formula	symmetry	case	method	volume [Å³ per atom]	lab value
Ga2AlNAs2	Pm	-	DFT-PBE	18.8	-
BiSbSe2Te	R3m	-	PBE+D3(BJ)	28.8	-
TiVSi4	P2/c	+1% uniaxial strain along [100]	CHGNet 0.3.0 (machine-learned potential)	13.4	-
SbAl5PAs5	Cm	-	MACE-MPA-0 (machine-learned potential)	23.7	-
Ta2HfSi6	C222	(010) plane strained biaxially by +2.4%	PET-OMat-S (machine-learned potential)	15.7	-
CuMgN	F-43m	-	LAK	11.3	-
LiF (lithium fluoride)	Pm-3m	-	DFT (r2SCAN)	7.9	LiF (Fm-3m): volume = 8.17 Å³/atom (diffraction)
ordered Sn0.1Ge0.1Si0.8	R3m	-	rev-vdW-DF2	22.1	-
Zn4CoEu	Pmma	-	PBE+U	18.2	-
NaK5Se3	P-62m	-	DFT-PBE	37.7	-
Ga3NO3	P63/m	(10-10) plane strained biaxially by -1.2%	DFT-PBEsol	12.9	-
Sn2Si4C5Ge	Pm	under uniaxial strain of -0.5% in the [100] direction	PET-OMat-S (machine-learned potential)	13.8	-
Cu2NiO3	P42/mmc	-1.2% uniaxial strain along [110]	DFT (LDA)	10.0	-
MoNbN2	P-3m1	10 GPa	PET-OMAD-S (machine-learned potential)	9.9	-
GaAuCa2O4	P4/mmm	-	RPBE	14.4	-
Li2TiO3 (lithium metatitanate)	C2/c	(001) plane strained biaxially by -2.4%	CHGNet 0.3.0 (machine-learned potential)	8.6	-
NaLiTa2S6	Cmmm	-	DFT-PBEsol	19.7	-
SnBi2S2Te2	I-4m2	-	DFT-PBE	30.5	-
tavorite-type FeSO4F	C2/c	-	PBE+U	12.5	-
V2MnFe	P4/mmm	-	SevenNet-l3i5 (machine-learned potential)	11.8	-
Ga2PSb	P-4m2	-	LAK	25.5	-
PbAg2GeS4	Ama2	-	DFT (r2SCAN)	22.8	-
CsKTeCl6	F-43m	+3% biaxial strain in the (111) plane	DFT-PBE	34.1	-
SrHf3O6	P4/mmm	-	r2SCAN+rVV10	13.5	-
TaTi2Hf2N5	R3m	-	SevenNet-0 (machine-learned potential)	10.7	-
Cu2SbBi	P-6m2	-	PET-OMat-S (machine-learned potential)	20.8	-
Sr2ZrRuO6	I4/m	-1.5% biaxial strain in the (001) plane	MACE-MPA-0 (machine-learned potential)	13.2	-
Nb3AsP2	Cm	Cm configuration, 50% heteroatomic pairs	DFT-PBE	16.5	-
GeSi9	I-4	-0.8% biaxial strain in the (001) plane	Tersoff (force field)	20.1	-
IrCr3Hf2	P63/mmc	-	DFT-PBE	15.2	-
Ge2CO2	I-4m2	-	PBE+D3(BJ)	12.2	-
ordered HfSSe0.25Te0.75	R3m	-	PET-MAD-S 1.6 (machine-learned potential)	27.0	-